{"compound": "SnAs2O7", "space_group": "P21/c", "method": "evGW0 from r2SCAN", "smallest direct gap from eigenvalue self-consistent GW0 [eV]": 6.25}
{"compound": "gamma-magnesium orthosilicate", "method": "evGW0 from r2SCAN", "smallest direct gap from eigenvalue self-consistent GW0 [eV]": 9.00, "measured": "Mg2SiO4 (Pnma): optical gap = 8.4 eV (optical absorption and reflectivity)"}